Within GGA-PBEsol, Zr3NiCu2Al3 in P-62m (remark: without LO-TO splitting) is found to have an ω_max(Γ) of 354 cm⁻¹. Within SCAN+rVV10, orthorhombic YInO₃ (yttrium indium oxide) in #33 is found to have a computed lowest direct bandgap of 3.282 eV. Within HSE06 hybrid DFT, cubic Ag₂AlTi in #225 is found to have an enthalpy of formation of 0.0 eV atom⁻¹. tetragonal AgInSn in #129 was studied in r2SCAN meta-GGA, where its enthalpy of formation equals 0.1 eV atom⁻¹. tetragonal Co₂GaLiS₄ in #121 was studied in SCAN+rVV10 (remark: doubtful: it includes the strain energy of another functional's geometry), where its enthalpy of formation equals -0.9 eV atom⁻¹. Experiment gives GaSe (P63/mmc) at ambient pressure a volume of 24.13 Å³/atom (diffraction). Within rev-vdW-DF2, γ′-gallium selenide (pressure: 3 GPa) is found to have an atomic volume of 23 Å^3/atom. Within PET-MAD-S 1.6 (machine-learned potential), Nb2Pt in I4/mcm (at 9 GPa) is found to have an atomic volume of 17 Å^3/atom. Within r2SCAN meta-GGA, AgNi2AlO4 in I-42m (+2.4% biaxial strain in the (110) plane) is found to have a wavenumber of the lowest-lying optical phonon at the Brillouin zone centre (negative if imaginary) of 60.82 cm⁻¹. Within r2SCAN meta-GGA, monoclinic Ag₄CuPt in #12 is found to have a computed VBM–CBM gap of 0.0 eV. η-Mn3N2 in I4/mmm (-2.4% uniaxial strain along [001]) was studied in HSE06 hybrid DFT, where its atomic volume equals 11 Å^3/atom. Within HSE06 hybrid DFT, tetragonal AgHfNb in #129 is found to have an atomic volume of 19 Å^3/atom. In experiments on unstrained PbO2 (β, P42/mnm), the optical gap is 1.7 eV. Within r2SCAN meta-GGA, plattnerite (lead dioxide) ((100) in-plane biaxial strain of -2.4%) is found to have a computed VBM–CBM gap of 0.2 eV. trigonal Ba₂CaTe₃ in #164 was studied in PET-OMat-S (machine-learned potential), where its Hill-averaged shear modulus G_H equals 17.96 GPa, its Hill-averaged Young's modulus equals 45.09 GPa, its second-order elastic constant C11 equals 51.61 GPa, its second-order elastic constant C12 equals 17.53 GPa, its second-order elastic constant C13 equals 21.99 GPa and its second-order elastic constant C33 equals 50.25 GPa. orthorhombic Cd₂HgS₂Se in #44 was studied in PET-OMAD-S (machine-learned potential), where its enthalpy of formation equals -0.5 eV atom⁻¹. Within GGA-PBEsol, hcp gold (uniaxial strain ε = -0.5% along [11-20]) (remark: without LO-TO splitting) is found to have an ω_max(Γ) of 145 cm⁻¹. tetragonal AlInS₄Zn in #82 was studied in HSE06 hybrid DFT, where its lattice parameter a equals 5.557 Å, its unit-cell edge length c equals 10.42 Å, its ρ_calc equals 3.463 g/cc, its average nearest-neighbour interatomic distance equals 2.302 Å and its average nearest-neighbor distance around S (CN = 3) equals 2.363 Å.